Calculations on FeAl [Pm-3m] with r2SCANh (remark: in its own antiferromagnetic order) yield a net magnetic moment of 0.00 μB/atom.
With r2SCAN+rVV10, we obtain for MnB4 [P21/c] (remark: in its own antiferromagnetic order) a net magnetic moment of 0.00 μB/atom.
With LAK, we obtain for hexagonal Pd2Ge [P-62m] a net magnetic moment of 0.00 μB/atom.
Calculations on double perovskite Cs2NaFeCl6 [Fm-3m] with optB88-vdW (remark: in its own antiferromagnetic order) yield a net magnetic moment of 0.00 μB/atom.
Calculations on EuTiO3 [Pm-3m] with HSE (remark: in its own antiferromagnetic order) yield a net magnetic moment of 0.00 μB/atom. Experimentally, EuTiO3 (perovskite, slightly tetragonal at low temperature, I4/mcm) has a saturation moment per atom of 1.346 μB (powder, SQUID magnetometry).
Calculations on GdPt [Pnma] with vdW-DF-cx yield a net magnetic moment of 3.57 μB/atom. When it is measured, the net moment is 3.35 μB/atom (at 4.2 K, from the spontaneous magnetisation).
Calculations on Cr2(SO4)3 [R-3] with PBE+U (remark: in its own antiferromagnetic order) yield a net magnetic moment of 0.00 μB/atom.
With HSEsol, we obtain for chromic fluoride (CrF3) [R-3c] (remark: in its own antiferromagnetic order) a net magnetic moment of 0.00 μB/atom.
Calculations on cadmium selenochromite spinel with vdW-DF2 yield a net magnetic moment of 0.86 μB/atom. As measured, CdCr2Se4 (Fd-3m) has a saturation moment per atom of 0.854 μB (spinel).
Calculations on MnPd [Pm-3m] with vdW-DF-cx (remark: in its own antiferromagnetic order) yield a net magnetic moment of 0.00 μB/atom.
With PBE+D3, we obtain for green phase BaYb2CuO5 a net magnetic moment of 0.11 μB/atom.
Calculations on cubic GaV4Se8 with optB86b-vdW yield a net magnetic moment of 0.38 μB/atom. Experimentally, GaV4Se8 (rhombohedral distorted lacunar spinel, R3m) has a saturation moment per atom of 0.06538 μB (1.8 K, SQUID magnetometry).
Calculations on schreibersite (triiron phosphide) with MS2 yield a net magnetic moment of 1.50 μB/atom. Experimentally, it has a saturation moment per atom of 1.35 μB.
Calculations on hexagonal Laves phase TaFe2 with r2SCANh yield a net magnetic moment of 1.59 μB/atom.
Calculations on Cr23C6 [Fm-3m] with AM05 yield a net magnetic moment of 0.00 μB/atom.
With vdW-DF3-opt2, we obtain for body-centered cubic elemental tantalum a net magnetic moment of 0.00 μB/atom.